DFT results

## B2 ScCu
rVV10 results
volume: 17.3 Å³ per atom
measured: volume = 17.26 Å³/atom (diffraction)

## empressite (AgTe)
r²SCAN results
lattice constant a: 20.059 Å
lattice constant b: 8.972 Å
lattice constant c: 4.766 Å
measured: a = 20.1, b = 8.882, c = 4.614 Å (diffraction, on the paper's own axes)